Calculated properties

rock-salt barium oxide (Fm-3m), uniaxially strained by +2.4% along [001], zero transverse strain by r²SCAN -> E_strain 4.594 meV per atom, applied uniaxial stress (σ > 0 for tension) 2.725 GPa
ordered CdS0.4Se0.6 (R3m) by r²SCAN+SOC -> average volume per atom 27.4 Å³ per atom
ordered InGa0.5Al0.5Sb0.5As2.5 (Cm), +4.5% uniaxial strain parallel to [001] by r²SCAN -> E_strain 9.906 meV per atom, applied uniaxial stress (σ > 0 for tension) 2.770 GPa
Zn3Mg3S2Te3Se (Cm), +2% uniaxial strain parallel to [010] by r²SCAN -> calculated E_gap 2.12 eV
AgSeO4 (P-1) by GGA-PBEsol -> average volume per atom 15.7 Å³ per atom
Cu6MoTi (P4/mmm) by HSE -> DOS within ~0.2 eV of EF 0.408 states/eV per atom
ordered In0.5Ga0.5As0.25P0.75 (C2) by WC (remark: doubtful: it includes the strain energy of another functional's geometry) -> enthalpy of mixing ΔH_mix from the I-42d end members InGaP2 and InGaAs2 3.415 meV per atom
Al4Rh2Pt (Cmmm) by r²SCAN -> calculated E_gap 0.00 eV
ZnLi4As2 (R-3m) by GGA-PBEsol -> C13 9.41 GPa, C33 87.47 GPa, C44 2.77 GPa, isotropic Poisson ratio (VRH) 0.319
BiMgBaF (P4/nmm) by DFT-LDA -> calculated lowest direct band-gap energy E_dir 0.995 eV [observed: band gap 0.9 eV (LaOAgS-type (1111) tetragonal, powder, diffuse reflectance)]
A-type Y2O3 (P-3m1), +0.8% biaxial strain in the (0001) plane by GGA-PBEsol -> E_strain 1.413 meV per atom, mean biaxial stress (tension positive) 2.284 GPa
CdCu2I4 (P-42m) by GFN1-xTB (tight binding) -> average volume per atom 34.0 Å³ per atom